BeAl2SiP4 (Pc) / r2SCAN meta-GGA / magnetic moment: 0.0 μ_B/atom
chenite (Pb4Cu(SO4)2(OH)6) / r²SCAN+rVV10 / theoretical direct band gap: 2.20 eV
TeSe2 (R-3m) / r²SCAN+rVV10 / magnetic moment: 0.0 μ_B/atom
LaCoPH (P4/nmm) / r2SCAN meta-GGA (remark: the magnetic order is undecided) / highest magnetic moment on any atom: 0.72 Bohr magnetons / volume magnetization μ0M: 0.12 T / absolute value of the spin polarization at EF: 5 % / E(lowest non-FM order) − E(FM): 1 meV per magnetic atom
YIn (P4/mmm), nonmagnetic calculation / r2SCAN meta-GGA / mean atomic volume: 26 Å^3/atom; vs experimental value: YIn (Pm-3m): volume = 27.65 Å³/atom (diffraction)
InIrF6 (R-3) / r2SCAN meta-GGA / ρ_calc: 6.58 g/cc / ΔE vs. competing phases: 20 meV atom⁻¹ / cohesive energy (E_coh): 4.00 eV atom⁻¹
MgMnSi2O6 (C2/c) / r²SCAN+U / incompressibility: 105 GPa
OsBe3 (I4/mmm) / r2SCAN meta-GGA / ρ_calc: 9.54 g/cc / cohesive energy (E_coh): 5.20 eV atom⁻¹